According to DFT (r2SCAN), Zr4PtCu (P4/mmm) has a worst-axis ρ0λ of 28.1 ×10⁻¹⁶ Ω m².
According to DFT (r2SCAN), orthorhombic FeY (Pnma, No. 62) has an electric field gradient (EFG) Vzz at yttrium nuclei of 5.03 ×10²¹ V/m², an EFG asymmetry parameter η at the Y site of 0.69, an electric field gradient (EFG) Vzz at iron nuclei of 3.37 ×10²¹ V/m² and an EFG asymmetry parameter η at the Fe site of 0.37.
Experiment gives CdCr2S4 (Fd-3m) a refractive index of 2.84 (spinel, at 10000 nm, 298 K, ellipsometry) and an electronic permittivity of 7 (normal cubic spinel, single crystal, 300 K, far-infrared reflectivity fit). At the r²SCAN shifted to the HSE06 gap level, spinel CdCr2S4 (Fd-3m) shows a long-wavelength index of refraction of 2.74, an electronic dielectric constant of 7.52, a 589 nm refractive index of 3.08, a direct absorption onset at α = 1 μm⁻¹ of 2.50 eV, a calculated absorption onset relative to the band gap of 0.52 eV and a direct absorption onset at α = 10 μm⁻¹ of 2.72 eV.
At the r²SCAN+U+rVV10 level, monoclinic MnMgRbCl6 (C2, No. 5) shows a TC of 3.2 K, a MFA critical temperature Tc of 7.7 K, an asymptotic Curie temperature of 7.7 K and a spin-wave bandwidth of 2.0 meV.
At the DFT (r2SCAN) level, monoclinic Sn8Ag4Ba3 (C2/m, No. 12) shows a mean atomic volume of 28.3 Å^3/atom.
At the DFT (r2SCAN) level, orthorhombic SnAl2Y6 (Immm, No. 71) shows a calculated band gap in the presence of spin-orbit coupling of 0.00 eV.
According to DFT (r2SCAN), UNiSn (F-43m) has a density of 10.5 g/cc.
According to DFT (r2SCAN), FeCoNi3 (Cmcm) has a modulus of elasticity in shear of 97.8 GPa, a Young's modulus of elasticity of 254 GPa, a ν of 0.30, a density of 8.93 g/cc, a bulk modulus of 212 GPa and a Ranganathan–Ostoja-Starzewski anisotropy index of 1.7.
According to DFT (r2SCAN), orthorhombic VTa2Ti2B6 (Cmmm, No. 65) has a lightness in the CIE L*a*b* color space of 75, a CIE 1976 a* coordinate of 2, a b* (CIELAB color) of 3 and a C* of 4.
At the DFT (r2SCAN) level, Y5As4S (I4/m) shows a mean atomic volume of 24.0 Å^3/atom.
According to DFT (r2SCAN), orthorhombic Al5Zn7Ca (Imm2, No. 44) has a lightness in the CIE L*a*b* color space of 90, a CIE 1976 a* coordinate of 0.00, a b* (CIELAB color) of 0.00 and a C* of 0.00.
According to hybrid DFT (HSE06), trigonal MnAgRbBr6 (P312, No. 149) has a calculated minimum vertical gap between the valence and conduction bands of 0.67 eV.
According to DFT (r2SCAN), orthorhombic AlIr3Sc2 (Cmmm, No. 65) has a Bader volume averaged over Sc sites of 9.0 Å^3, a Bader volume averaged over Ir sites of 23.2 Å^3 and a Bader volume averaged over Al sites of 5.3 Å^3.
According to DFT (r2SCAN), Ca2CuSi3 (Fmmm) has a small-sphere absorption in water over the 400–700 nm range of 11 μm²/μm³ and a small-sphere absorption in water over the 700–1350 nm range of 6.1 μm²/μm³.
At the DFT (r2SCAN) level, orthorhombic AlPt2Sr2 (Fdd2, No. 43) shows a second-order elastic constant C11 of 104 GPa, a second-order elastic constant C12 of 55.6 GPa, a second-order elastic constant C13 of 44.2 GPa, a second-order elastic constant C22 of 121 GPa, a second-order elastic constant C23 of 46.9 GPa and a second-order elastic constant C33 of 99.7 GPa.
At the DFT (r2SCAN) level, the 193Ir Mössbauer spectrum of cubic Ir7Mn4Ge6 (Im-3m, No. 229) shows an average isomer shift relative to Ir metal of -0.42 mm/s.
At the r²SCAN+rVV10 level, monoclinic BiPb2Tl3Se6 (C2/m, No. 12) shows a bare intraband plasma frequency ħω_p of 3.46 eV, a lowest unscreened intraband plasma energy over electric-field directions of 3.35 eV, a lowest plasmon energy of 1.02 eV, an energy width of the transparent range above the plasmon of 0.00 eV, a solar absorptivity of the opaque material of 55 % and a T_vis of a 10 nm film of 31 %.
According to DFT (r2SCAN), monoclinic AuCuBa4 (P2_1/c, No. 14) has a worst-axis ρ0λ of 49.2 ×10⁻¹⁶ Ω m².
At the DFT (r2SCAN) level, hexagonal GaNiPu (P-62m, No. 189) shows a Pu 6d contribution to N(EF) in states per eV per Pu atom of 0.23, a Pu 5f contribution to N(EF) in states per eV per Pu atom of 1.71, a Ni 3d contribution to N(EF) in states per eV per Ni atom of 0.31, a Ga 4s contribution to N(EF) in states per eV per Ga atom of 0.018 and a Ga 4p contribution to N(EF) in states per eV per Ga atom of 0.15.
According to DFT (r2SCAN), tetragonal Zn2Pt9W (P4/mmm, No. 123) has a R(450 nm) of 64 %, a R(550 nm) of 66 %, a R(633 nm) of 68 % and a R(650 nm) of 67 %.
At the DFT (r2SCAN) level, rhombohedral ordered Ba0.75Ca0.25Pd2 (R3m, No. 160) shows a bare intraband plasma frequency ħω_p of 2.25 eV, a lowest unscreened intraband plasma energy over electric-field directions of 2.17 eV, a lowest plasmon energy of 8.14 eV, a solar absorptivity of the opaque material of 50 %, a T_vis of a 10 nm film of 23 % and a hyperbolic bandwidth of 0.00 eV.
According to DFT (r2SCAN), CsH2PO2 (Pnma) has a me* of 1.40 mₑ.
According to DFT (r2SCAN), orthorhombic CuCa2Ge6 (Amm2, No. 38) has a N(EF) of 0.33 per eV per atom.
At the DFT (r2SCAN) level, orthorhombic Ag6Y5Ba (Cmmm, No. 65) shows an imaginary part of the interband dielectric function at 3 eV of 6.5 and an imaginary part of the interband dielectric function at 5 eV of 4.6.